compound & symmetry & case & functional & remark & highest Γ-point phonon frequency [1/cm] & expt. \\
\hline
Li4PdCdIn2 & R3m, no. 160 & - & PET-OMAD-S (machine-learned potential) & without LO-TO splitting & 354 & - \\
HfSnO4 & Pmma, no. 51 & - & DFT-PBEsol & without LO-TO splitting & 946 & - \\
InGa2Sb3 & P3m1, no. 156 & - & PET-OMAD-S (machine-learned potential) & without LO-TO splitting & 207 & - \\
AgBr & Fm-3m, no. 225 & lattice parameters set to AgCl values & DFT (LDA) & without LO-TO splitting & 144 & unstrained AgBr (Fm-3m): highest zone-centre phonon = 79 cm⁻¹ (290 K, far-infrared reflection) \\
WMo3S8 & P-6m2, no. 187 & - & PET-OMat-S+D3(BJ) (machine-learned potential) & without LO-TO splitting & 462 & - \\
InGa2NAs2 & P3m1, no. 156 & - & PET-OMat-S (machine-learned potential) & without LO-TO splitting & 532 & - \\
alpha-quartz SiO2 & P3221 & +2% biaxial strain in the (0001) plane, other dimensions held & BKS (force field) & without LO-TO splitting & 1227 & unstrained SiO2 (P3221): highest zone-centre phonon = 1157 cm⁻¹ (1.5 K, infrared reflectivity fit) \\
hexagonal-diamond Ge & P63/mmc, no. 194 & (0001)-plane biaxial strain: +2.4% & LAK & without LO-TO splitting & 284 & unstrained Ge (4-layer polytype, P63/mmc): highest zone-centre phonon = 299 cm⁻¹ (powder, Raman) \\
cubic VO & - & - & DFT-r2SCAN & not the ground state; doubtful; without LO-TO splitting & 312 & - \\
MgZnO2 & R3m, no. 160 & (10-10)-plane biaxial strain: -2.25% & DFT-PBEsol & without LO-TO splitting & 560 & - \\
SnGe2Si3N8 & Pm, no. 6 & -1% strain applied along the [001] axis & DFT-PBE & without LO-TO splitting & 1014 & - \\
TaTi3Si3Ge & Pmm2, no. 25 & - & PET-MAD-S 1.6 (machine-learned potential) & without LO-TO splitting & 399 & - \\
Ga2TeS & R-3m, no. 166 & - & PET-OMat-S (machine-learned potential) & without LO-TO splitting & 142 & - \\
MnS & Fm-3m, no. 225 & - & DFT (LDA) & not the ground state; without LO-TO splitting & 280 & highest zone-centre phonon = 185 cm⁻¹ (rock salt, infrared reflectance) \\
HgZnSTe & P3m1, no. 156 & P = 3 GPa & Stillinger-Weber (force field) & without LO-TO splitting & 430 & - \\
willemite-II Si3N4 & I-43d & -1.5% biaxial strain in the (111) plane & DFT-PBE & without LO-TO splitting & 938 & unstrained Si3N4 (P63/m): highest zone-centre phonon = 1047 cm⁻¹ (Raman) \\
SnGeSb4Se8 & P1 & - & SevenNet-l3i5+D3(BJ) (machine-learned potential) & without LO-TO splitting & 198 & - \\
Gd2O3 & P-3m1, no. 164 & lattice parameters set to La2O3 values & DFT-PBEsol & without LO-TO splitting & 419 & unstrained Gd2O3 (Ia-3): highest zone-centre phonon = 569 cm⁻¹ (powder, Raman) \\
MoSeTe & - & ultrathin sheet & DFT-PBE & without LO-TO splitting & 315 & - \\
CuAl & Pm-3m, no. 221 & - & PBE+SOC & without LO-TO splitting & 239 & - \\
NaSrP & P-62m, no. 189 & ε_biax = +1% in the (0001) plane, all other strains zero & PET-MAD-S 1.6 (machine-learned potential) & without LO-TO splitting & 248 & - \\
In3GaSbAs3 & Pmm2, no. 25 & - & MACE-MPA-0 (machine-learned potential) & without LO-TO splitting & 215 & - \\
hcp Co & P63/mmc & -1.5% biaxial strain in the (0001) plane & MEAM (force field) & without LO-TO splitting & 269 & - \\
CaCdZn10 & P6/mmm, no. 191 & - & MACE-MPA-0 (machine-learned potential) & without LO-TO splitting & 225 & - \\